DFT results

AlLiRb2F6 (space group #166); r²SCAN; optical dielectric constant 2.05; frequency of the lowest Γ-point optical mode 63 1/cm; highest Γ-point phonon frequency including LO–TO splitting 664 1/cm; mean wavenumber of the polar vibrational modes 113 1/cm
SnInBa (space group #156); r²SCAN; net magnetic moment μ 0.00 μB/atom
Al7Li (space group #225); time-dependent r²SCAN; TDDFT principal electron energy-loss peak position 15.1 eV
CrAlLi6O4F4 (space group #10); r²SCAN+U; ΔEf -2.95 eV per atom
Y2AgLiS4 (space group #166); r²SCAN; largest principal effective mass of holes 1.34 m0; vertical energy spacing from the valence band edge to the next band below 0.40 eV; Nv*K* (holes) 9.5
Ru3CeB2 (space group #191); r²SCAN; ΔEf -0.54 eV per atom
ZnBe4Pd (space group #216); a learned potential, on a structure that the potential relaxed and DFT didn't; MLIP-relaxed volume (no DFT relaxation) 9.65 Å3/atom; MLIP formation energy (MLIP-relaxed structure, no DFT relaxation) -0.322 eV per atom; energy relative to competing phases from a machine-learning potential, on a geometry optimized with the potential but not with DFT -3 meV per atom
HfLi2N2 (space group #164); optB86b-vdW; net magnetic moment μ 0.00 μB/atom
KTe2O6 (space group #12); r²SCAN; V/N 14.6 Å3/atom; vs measured: volume = 14.34 Å³/atom (diffraction)
CaCl2 (space group #205); r²SCAN+rVV10; calculated density 2.41 g/cm³; energy relative to the most stable decomposition products 19 meV per atom; atomization energy per atom 4.40 eV per atom; vs measured: CaCl2 (Pnnm): cohesive energy = 4.23 eV per atom; CaCl2 (hydrophilite, Pnnm): density = 2.152 g/cm³ (given as specific gravity)
KSnSO4F (space group #2); r²SCAN+rVV10; calculated density 3.58 g/cm³; energy relative to the most stable decomposition products 74 meV per atom; atomization energy per atom 4.42 eV per atom
RbNa2Nb3O9 (space group Cm); r²SCAN+rVV10; calculated density 4.82 g/cm³; atomization energy per atom 6.02 eV per atom